{"compound": "La2CuZnAl6", "space_group": "P4mm", "method": "PET-OMat-S (machine-learned potential)", "shear modulus (Hill average) [GPa]": 49.16, "Young's modulus (Hill average) [GPa]": 121.2, "elastic constant C11 [GPa]": 132.1, "elastic constant C12 [GPa]": 36.26, "elastic constant C13 [GPa]": 56.43, "elastic constant C33 [GPa]": 119.1}
{"compound": "cubic C4 Cr1 Nb3", "space_group": "Pm-3m, cubic", "system": "+1% (001) biaxial strain", "method": "LAK", "net moment [μB/atom]": 0.30}
{"compound": "rhombohedral Ba3 Ca1 Si8", "space_group": "R32, rhombohedral", "method": "HSE06", "computed band gap [eV]": 0.22}
{"compound": "monoclinic Ca2 Mg1 Se3", "space_group": "Cc, monoclinic", "method": "PBEsol", "bulk modulus [GPa]": 37}
{"compound": "tetragonal In1 Rh2 Y3", "space_group": "P4/mmm, tetragonal", "method": "r2SCAN+SOC", "density of states within about 0.2 eV of the Fermi level [states/eV per atom]": 0.445}
{"compound": "spinel zinc gallium oxide", "method": "LDA (VWN)", "computed band gap [eV]": 2.50}
{"compound": "tetragonal Cu1 Ga1 Hg2 S4", "space_group": "I-4, tetragonal", "method": "PET-OMAD-S (machine-learned potential)", "bulk modulus [GPa]": 69}
{"compound": "RbIBr2", "space_group": "P63/mmc", "method": "HSE06", "computed smallest direct gap [eV]": 3.064, "hole mass (harmonic mean over directions) [m_e]": 2.130, "elastic constant C11 [GPa]": 7.74, "elastic constant C12 [GPa]": 4.96, "elastic constant C13 [GPa]": 6.48, "elastic constant C33 [GPa]": 15.03}
{"compound": "rhombohedral Ba2 Si1 Zn1", "space_group": "R3m, rhombohedral", "method": "r²SCAN", "density of states within about 0.2 eV of the Fermi level [states/eV per atom]": 0.639, "mean Fermi velocity [10⁵ m/s]": 2.497, "Drude plasma energy (mean over directions) [eV]": 1.905, "Drude plasma energy (in the basal plane) [eV]": 1.923, "Drude plasma energy (along c) [eV]": 1.869, "resistivity times mean free path, ρλ (mean over directions) [10⁻¹⁶ Ω m²]": 40.77}
{"compound": "Ti2Sn3S7Se3", "space_group": "P3m1", "system": "+1.5% uniaxial strain along [11-20]", "method": "rVV10", "volume [Å³/atom]": 23.2}
{"compound": "YGa3O6", "space_group": "R3", "method": "r²SCAN", "shear modulus (Hill average) [GPa]": 77.57, "Young's modulus (Hill average) [GPa]": 204.9, "highest zone-centre vibration of the computed cell [cm⁻¹]": 685.9, "energy of mixing from Ga2O3 and Y2O3 in the R-3c structure [meV/atom]": 47.23, "Poisson's ratio (Hill average)": 0.321, "longitudinal speed of sound in a polycrystal [km/s]": 6.931}
{"compound": "orthorhombic As3 Ga5 P1 Sb1", "space_group": "Imm2, orthorhombic", "method": "LAK", "mean electron mass [m_e]": 0.09}
{"compound": "Sn3GeRuP4", "space_group": "P1", "method": "PBEsol", "remark": "doubtful", "static permittivity": 26.1}
{"compound": "tetragonal Hf1 O8 Ti1 Zr2", "space_group": "I-42m, tetragonal", "system": "-1% (001) biaxial strain", "method": "SevenNet-l3i5 (machine-learned potential)", "volume [Å³/atom]": 11.2}
{"compound": "cubic Cu1 Mg1 P1", "space_group": "F-43m, cubic", "method": "MACE-MPA-0+D3(BJ) (machine-learned potential)", "remark": "without LO-TO splitting", "top optical phonon [cm-1]": 350}
{"compound": "rhombohedral Cd3 Hg2 S5", "space_group": "R3m, rhombohedral", "system": "uniaxial strain ε = -1% along [0001]", "method": "r²SCAN", "computed smallest direct gap [eV]": 0.560}
{"compound": "trigonal Ag2 Cu3 Ni1", "space_group": "P-3m1, trigonal", "system": "[0001] axis strained by +2%, remaining dimensions unchanged", "method": "HSE06", "density of states within about 0.2 eV of the Fermi level [states/eV per atom]": 0.328, "energy relative to the unstrained cell [meV/atom]": 3.337, "uniaxial stress, positive in tension [GPa]": 3.726}
{"compound": "orthorhombic As1 Ga2 In1 N2", "space_group": "Imm2, orthorhombic", "method": "HSE06", "volume [Å³/atom]": 15.9}
{"compound": "trigonal S3 Se1 Zn4", "space_group": "P3m1, trigonal", "method": "r2SCAN0+SOC", "computed band gap [eV]": 3.64}
{"compound": "L12 TiPd₃", "method": "SevenNet-l3i5 (machine-learned potential)", "volume [Å³/atom]": 15.2, "lab value": "volume 13.94 Å³/atom (diffraction)"}
{"compound": "orthorhombic Au1 Nb4", "space_group": "Fmmm, orthorhombic", "method": "r²SCAN", "remark": "without LO-TO splitting", "top optical phonon [cm-1]": 194}
{"compound": "tetragonal Mg2 Se1 Te1", "space_group": "I-42d, tetragonal", "system": "+1.2% (001) biaxial strain", "method": "PBEsol+SOC", "computed smallest direct gap [eV]": 1.989}
{"compound": "tetragonal Cs3 Rb1 Te2", "space_group": "P-4m2, tetragonal", "method": "PET-OMAD-S (machine-learned potential)", "bulk modulus [GPa]": 11}
{"compound": "hexagonal Al1 Hf4 In1", "space_group": "P-6m2, hexagonal", "method": "LDA", "density of states within about 0.2 eV of the Fermi level [states/eV per atom]": 0.954}
{"compound": "orthorhombic Mo1 Nb5", "space_group": "Cmmm, orthorhombic", "system": "[010] axis strained by -3.6%, remaining dimensions unchanged", "method": "HSE06", "remark": "doubtful: differences from other cells or methods may come from unequal k-meshes, smearings or other settings", "density of states within about 0.2 eV of the Fermi level [states/eV per atom]": 0.886, "energy relative to the unstrained cell [meV/atom]": 18.40, "uniaxial stress, positive in tension [GPa]": -9.942}
{"compound": "KRbMg2Ag2Te4", "space_group": "C222", "method": "r²SCAN", "energy of formation [eV/atom]": -0.91}
{"compound": "LiAlSiSe4", "space_group": "I-4", "method": "r²SCAN", "remark": "doubtful", "hole mass (harmonic mean over directions) [m_e]": 1.286}
{"compound": "monoclinic O1 P2 Zr2", "space_group": "C2/m, monoclinic", "method": "HISS+SOC", "volume [Å³/atom]": 18.8}
{"compound": "monoclinic Ba2 Ca1 Pb1 S4", "space_group": "P2/m, monoclinic", "method": "PET-OMat-S (machine-learned potential)", "bulk modulus [GPa]": 46}
{"compound": "tetragonal Cd1 Cu2 Pb1 S4", "space_group": "I-42m, tetragonal", "system": "in the unit cell of Cu₂CdGeS₄", "method": "HSE06", "computed smallest direct gap [eV]": 0.397}
{"compound": "rhombohedral Bi4 S1 Se2", "space_group": "R-3m, rhombohedral", "method": "BEEF-vdW", "computed band gap [eV]": 0.00}
{"compound": "monoclinic Cd1 Mg1 S1 Se2 Zn1", "space_group": "Cc, monoclinic", "method": "r²SCAN", "mean electron mass [m_e]": 0.17}